clinopyroxene LiCrGe$_2$O$_6$ [P2$_1$/c] by HSEsol -> G$_{iso}$ 65.7 GPa, polycrystalline elastic modulus E 166 GPa, isotropic transverse contraction ratio 0.259, single-crystal elastic constant C11 209 GPa, single-crystal elastic constant C12 91.2 GPa, single-crystal elastic constant C13 73.1 GPa
cubic sodium chlorate by r²SCAN+D3 -> G$_{iso}$ 16.6 GPa, polycrystalline elastic modulus E 42.9 GPa, isotropic transverse contraction ratio 0.288, single-crystal elastic constant C11 64.4 GPa, single-crystal elastic constant C12 18.3 GPa, single-crystal elastic constant C13 18.3 GPa; vs experimental value: shear modulus 13.56 GPa (cubic, 298 K, Hill average of single-crystal constants, resonance), Poisson's ratio 0.271 (cubic, 298 K, Hill average of single-crystal constants, ultrasonic pulse), C11 49 GPa (at 298 K, by ultrasonic pulse superposition, on a single crystal), C12 13.89 GPa (298 K, ultrasonic pulse superposition)
TbB2 [P6/mmm] by revPBE -> unit-cell edge length a 3.321 angstrom, c-axis lattice parameter 3.922 angstrom; vs experimental value: a = 3.28, c = 3.86 Å (hexagonal)
rock-salt silver monofluoride by PET-OMat (a learned potential that was trained on PBE), at its own relaxed structure and not DFT's -> volume per atom 15.8 Å3/atom; vs experimental value: volume 14.89 Å³/atom (diffraction)
NaCl-type strontium monoselenide, structure from r2SCAN with the rVV10 vdW correction by G0W0 and the Bethe-Salpeter equation, for the lowest exciton, which may be dark or indirect (remark: estimated for the indirect exciton, with the direct one at 4.38 eV) -> theoretical optical gap 3.74 eV; vs experimental value: band gap 3.81 eV (NaCl type, single crystal, 2 K, indirect, X conduction band to Gamma valence band)
Zr2Co [I4/mcm] by rVV10 -> net magnetization 0.00 μ_B/atom
niobium triselenide [P2$_1$/m] by r²SCANh (remark: perhaps far from converged in the k-mesh) -> single-crystal elastic constant C33 71.9 GPa, single-crystal elastic constant C44 32.2 GPa, single-crystal elastic constant C66 12.5 GPa
η-TiNi3 [P63/mmc] by r²SCAN -> unit-cell edge length a 5.053 angstrom, c-axis lattice parameter 8.237 angstrom; vs experimental value: a = 5.09, c = 8.29 Å (DO24)
YGa [Cmcm] by RPBE -> volume per atom 24.8 Å3/atom; vs experimental value: volume 23.79 Å³/atom (diffraction)
MgNi3C [Pm-3m] by r²SCAN0 -> net magnetization 0.18 μ_B/atom
CsBiGeS$_4$ [P2$_1$/c] by LDA -> theoretical energy band gap 1.63 eV; vs experimental value: CsBiGeS4 (monoclinic): band gap 2.28 eV
Zn$_2$MoO$_4$(SeO$_3$) [P2$_1$] by RPBE (remark: it relaxed far from the starting structure) -> theoretical minimum vertical gap between the valence and conduction bands 3.82 eV
neodymium ferrite perovskite, structure from r2SCAN with a Hubbard U correction by HLE17 (remark: 4f levels left out) -> theoretical energy band gap 1.86 eV; vs experimental value: optical gap 2.06 eV (orthorhombic)
B1 lead sulphide by PBEsol -> formation energy per atom -0.55 eV per atom; vs experimental value: formation enthalpy -98.32 kJ/mol (single crystal, 298.15 K)
A15 Nb$_3$Ir by revPBE -> unit-cell edge length a 5.182 angstrom; vs experimental value: a = 5.131 Å (A15, 298 K)
CsCu$_2$I$_3$ [Cmcm] by RPBE -> volume per atom 42.9 Å3/atom; vs experimental value: volume 34.94 Å³/atom (diffraction)
orthorhombic CsPbBr3 [Pnma] by LAK (remark: it relaxed far from the starting structure) -> formation energy per atom -1.52 eV per atom
MgAl2O4 spinel [Fd-3m] by RPBE (remark: without LO-TO splitting) -> highest Γ-point phonon frequency 720 cm⁻¹; vs experimental value: highest zone-centre phonon 768 cm⁻¹ (cubic spinel, single crystal, confocal Raman)
paraelectric antimony sulfide iodide [Pnma] by BEEF-vdW -> formation energy per atom -0.33 eV per atom; vs experimental value: SbSI (phase not stated): formation enthalpy -25.4 kcal/mol, or -0.367 eV/atom (vapour pressure measurement)
rock-salt europium monosulfide by LDA -> net magnetization 3.44 μ_B/atom; vs experimental value: saturation moment per atom 3.48 μB (NaCl type)
orthorhombic dibarium silicate [Pnma] by PBE+D3 -> unit-cell edge length a 7.502 angstrom, lattice parameter b 5.802 angstrom, c-axis lattice parameter 10.259 angstrom; vs experimental value: a = 7.507, b = 5.811, c = 10.22 Å (powder XRD, on the paper's own axes)
lutetium nickel borocarbide [I4/mmm] by r²SCAN -> net magnetization 0.00 μ_B/atom
orthorhombic Ag2SO4 [Fddd] by PBEsol -> theoretical energy band gap 1.07 eV; vs experimental value: band gap 3.86 eV (orthorhombic, powder, 300 K, UV-vis-NIR diffuse reflectance)
delafossite CuInO2 [R-3m] by r²SCAN+D4 -> unit-cell edge length a 3.295 angstrom, c-axis lattice parameter 17.304 angstrom; vs experimental value: a = 3.292, c = 17.388 Å (diffraction)